DFT-PBE run on Cu3AsS4 [Pmn21, no. 31] finished: cell length a = 7.471 Å, b-axis lattice constant = 6.478 Å, cell length c = 6.188 Å, mass per unit volume = 4.367 g cm⁻³, mean nearest-neighbour distance = 2.288 Å, minimum distance from As to its nearest neighbors = 2.284 Å [measured: a = 7.399, b = 6.428, c = 6.145 Å (single crystal, 293 K, single-crystal XRD, on the paper's own axes), density = 4.4 g/cm³ (enargite, specific gravity)]
DFT-PBE run on AuTe2Cl [Cmcm, no. 63], -0.5% uniaxial strain parallel to [100] finished: cell length a = 4.095 Å, b-axis lattice constant = 12.54 Å, cell length c = 8.801 Å, mass per unit volume = 7.165 g cm⁻³, mean nearest-neighbour distance = 2.845 Å, minimum distance from Cl to its nearest neighbors = 3.241 Å [measured: AuTe2Cl (Cmcm): a = 4.02, b = 11.867, c = 8.773 Å (diffraction, on the paper's own axes)]
DFT-PBEsol run on Y2Sc2InN5 [I4/mmm, no. 139], -2.4% (001) biaxial strain finished: cell length a = 3.245 Å, cell length c = 23.55 Å, mass per unit volume = 6.061 g cm⁻³, mean nearest-neighbour distance = 2.284 Å, minimum distance from Y to its nearest neighbors = 2.295 Å, longest center-to-vertex distance in the Y coordination polyhedron = 2.551 Å
rVV10 run on Ta2Re2SeTe7 [P3m1, no. 156] finished: cell length a = 3.692 Å, cell length c = 27.26 Å, mass per unit volume = 8.805 g cm⁻³, mean nearest-neighbour distance = 2.757 Å
PBE+D3(BJ) run on NbW3S7Se [Pm], +1% biaxial strain in the (001) plane finished: cell length a = 5.614 Å, b-axis lattice constant = 3.239 Å, cell length c = 12.03 Å, mass per unit volume = 7.195 g cm⁻³, mean nearest-neighbour distance = 2.428 Å, minimum distance from W to its nearest neighbors = 2.409 Å
DFT-PBE run on BaSrTi2O6 [Fm-3m] finished: cell length a = 7.970 Å, mass per unit volume = 5.468 g cm⁻³, mean nearest-neighbour distance = 2.157 Å
DFT-PBEsol run on TaCoAl [Cmmm, no. 65], at 4.5 GPa finished: cell length a = 3.769 Å, b-axis lattice constant = 11.81 Å, cell length c = 3.671 Å, mass per unit volume = 10.85 g cm⁻³, mean nearest-neighbour distance = 2.631 Å, minimum distance from Al to its nearest neighbors = 2.631 Å
rev-vdW-DF2 run on ordered Sn0.75Ge0.25O [Cm, no. 8], at 2 GPa finished: cell length a = 4.873 Å, b-axis lattice constant = 4.643 Å, cell length c = 11.40 Å, mass per unit volume = 6.344 g cm⁻³, mean nearest-neighbour distance = 2.072 Å, minimum distance from Ge to its nearest neighbors = 1.926 Å
DFT-PBEsol run on In2Sb2PAs3 [Pmm2, no. 25] finished: cell length a = 5.609 Å, b-axis lattice constant = 8.040 Å, cell length c = 4.072 Å, mass per unit volume = 6.590 g cm⁻³, mean nearest-neighbour distance = 2.728 Å, minimum distance from Sb to its nearest neighbors = 2.704 Å
PBE+U run on NaSbVO4 [P4322] finished: cell length a = 6.421 Å, cell length c = 9.023 Å
DFT-PBEsol run on ScGa3O6 [Cm, no. 8], +3% (001) biaxial strain finished: cell length a = 12.92 Å, b-axis lattice constant = 3.203 Å, cell length c = 5.797 Å, mass per unit volume = 4.993 g cm⁻³, mean nearest-neighbour distance = 1.892 Å, minimum distance from O to its nearest neighbors = 1.836 Å
DFT-PBE run on Sc2VRhSi3 [Pnma] finished: cell length a = 11.51 Å, b-axis lattice constant = 3.863 Å, cell length c = 10.05 Å
DFT (LDA) run on TaNb2CN2 [C2, no. 5] finished: cell length a = 6.391 Å, b-axis lattice constant = 5.104 Å, cell length c = 4.095 Å, mass per unit volume = 10.54 g cm⁻³, mean nearest-neighbour distance = 2.211 Å, β (conventional cell) = 106.4 °
DFT-PBEsol run on TiVS4, 2D sheet finished: cell length a = 3.234 Å, b-axis lattice constant = 5.605 Å, mean nearest-neighbour distance = 2.356 Å, out-of-plane distance between the outermost atoms = 2.934 Å
DFT-r2SCAN run on In2Ga3As5 [Imm2] finished: cell length a = 4.125 Å, b-axis lattice constant = 20.63 Å, cell length c = 5.859 Å, mass per unit volume = 5.418 g cm⁻³, mean nearest-neighbour distance = 2.492 Å, minimum distance from Ga to its nearest neighbors = 2.460 Å
DFT-PBE run on Ta3SbO10 [Pm, no. 6], +1.5% uniaxial strain parallel to [010] finished: cell length a = 3.876 Å, b-axis lattice constant = 3.935 Å, cell length c = 13.15 Å, mass per unit volume = 6.829 g cm⁻³, mean nearest-neighbour distance = 1.954 Å, minimum distance from Sb to its nearest neighbors = 1.948 Å
DFT-r2SCAN run on NbTi2Si2Ge [P2/m, no. 10], +1.5% (001) biaxial strain finished: cell length a = 2.995 Å, b-axis lattice constant = 3.767 Å, cell length c = 8.440 Å, mass per unit volume = 5.564 g cm⁻³, mean nearest-neighbour distance = 2.590 Å, minimum distance from Si to its nearest neighbors = 2.568 Å
DFT-PBEsol run on NbW2Mo2 [Fmm2, no. 42] finished: cell length a = 3.162 Å, b-axis lattice constant = 4.476 Å, cell length c = 22.41 Å, mass per unit volume = 13.66 g cm⁻³, mean nearest-neighbour distance = 2.716 Å, minimum distance from W to its nearest neighbors = 2.707 Å
DFT-r2SCAN run on LaNi2Sn2 [I4/mmm, no. 139] finished: cell length a = 4.466 Å, cell length c = 10.44 Å, mass per unit volume = 7.872 g cm⁻³, mean nearest-neighbour distance = 2.698 Å, minimum distance from Sn to its nearest neighbors = 2.514 Å, longest center-to-vertex distance in the Sn coordination polyhedron = 2.514 Å [measured: a = 4.461, c = 10.19 Å (CeAl2Ga2 type)]
DFT-PBE run on PbZnSSe [P3m1, no. 156] finished: cell length a = 4.132 Å, cell length c = 23.60 Å, mass per unit volume = 5.476 g cm⁻³, mean nearest-neighbour distance = 2.571 Å, minimum distance from S to its nearest neighbors = 2.439 Å, longest center-to-vertex distance in the S coordination polyhedron = 3.123 Å
DFT-PBE run on NbWS4, 2D sheet finished: cell length a = 3.276 Å, b-axis lattice constant = 5.690 Å, mean nearest-neighbour distance = 2.432 Å, out-of-plane distance between the outermost atoms = 3.140 Å, minimum distance from Nb to its nearest neighbors = 2.460 Å, longest center-to-vertex distance in the Nb coordination polyhedron = 2.488 Å
DFT-PBE run on ordered ZnS0.5Se0.5 [P-4m2, no. 115], -1.2% uniaxial strain parallel to [001] finished: cell length a = 3.972 Å, cell length c = 5.521 Å, mass per unit volume = 4.610 g cm⁻³, mean nearest-neighbour distance = 2.398 Å, minimum distance from Se to its nearest neighbors = 2.461 Å, longest center-to-vertex distance in the Se coordination polyhedron = 2.461 Å
PBE+D3(BJ) run on Al2AsPO8 [P222, no. 16], -2.4% (100) biaxial strain finished: cell length a = 4.810 Å, b-axis lattice constant = 4.931 Å, cell length c = 7.065 Å, mass per unit volume = 2.853 g cm⁻³, mean nearest-neighbour distance = 1.679 Å, minimum distance from P to its nearest neighbors = 1.571 Å
DFT-PBEsol run on Ti2MoCN2 [P3m1] finished: cell length a = 2.998 Å, cell length c = 7.434 Å, mass per unit volume = 6.648 g cm⁻³, mean nearest-neighbour distance = 2.102 Å
DFT-PBE run on Ta3VS10 [Pmm2, no. 25] finished: cell length a = 4.618 Å, b-axis lattice constant = 8.857 Å, cell length c = 7.566 Å, mass per unit volume = 4.906 g cm⁻³, mean nearest-neighbour distance = 2.318 Å, minimum distance from Ta to its nearest neighbors = 2.244 Å
DFT-PBEsol run on Sr2HfTiO6 [P4/mmm, no. 123], at 6 GPa finished: cell length a = 5.582 Å, cell length c = 3.977 Å, mass per unit volume = 6.668 g cm⁻³, mean nearest-neighbour distance = 2.115 Å, minimum distance from O to its nearest neighbors = 1.920 Å, longest center-to-vertex distance in the O coordination polyhedron = 2.027 Å
DFT-PBE run on wurtzite MgTe [P63mc, no. 186] finished: cell length a = 4.607 Å, cell length c = 7.499 Å, mass per unit volume = 3.660 g cm⁻³, mean nearest-neighbour distance = 2.817 Å, minimum distance from Te to its nearest neighbors = 2.817 Å, longest center-to-vertex distance in the Te coordination polyhedron = 2.822 Å [measured: a = 4.54, c = 7.395 Å, density = 3.86 g/cm³ (wurtzite, calculated (X-ray) density)]
DFT-r2SCAN run on Ba3SrMo4O16 [P1, no. 1], +1.5% (010) biaxial strain finished: cell length a = 5.648 Å, b-axis lattice constant = 7.369 Å, cell length c = 10.97 Å, mass per unit volume = 4.780 g cm⁻³, mean nearest-neighbour distance = 1.925 Å, minimum distance from Sr to its nearest neighbors = 2.638 Å
DFT-r2SCAN run on TaNbVN3 [Pm, no. 6], +1.2% (100) biaxial strain finished: cell length a = 4.957 Å, b-axis lattice constant = 2.928 Å, cell length c = 8.535 Å, mass per unit volume = 9.833 g cm⁻³, mean nearest-neighbour distance = 2.167 Å, minimum distance from Nb to its nearest neighbors = 2.160 Å
DFT-PBE run on RuIr2Co [C2/m, no. 12], -0.8% (001) biaxial strain finished: cell length a = 8.772 Å, b-axis lattice constant = 2.667 Å, cell length c = 4.637 Å, mass per unit volume = 16.92 g cm⁻³, mean nearest-neighbour distance = 2.641 Å, minimum distance from Ir to its nearest neighbors = 2.638 Å
DFT-PBEsol run on KLaHfTiO6 [Pmm2], +2.4% biaxial strain in the (100) plane finished: cell length a = 3.935 Å, b-axis lattice constant = 16.32 Å, cell length c = 4.129 Å, mass per unit volume = 6.267 g cm⁻³, mean nearest-neighbour distance = 2.098 Å, minimum distance from O to its nearest neighbors = 1.823 Å
PBE+U run on MgCo7O8 [Cm, no. 8] finished: cell length a = 11.31 Å, b-axis lattice constant = 6.555 Å, cell length c = 5.251 Å, β (conventional cell) = 90.00 °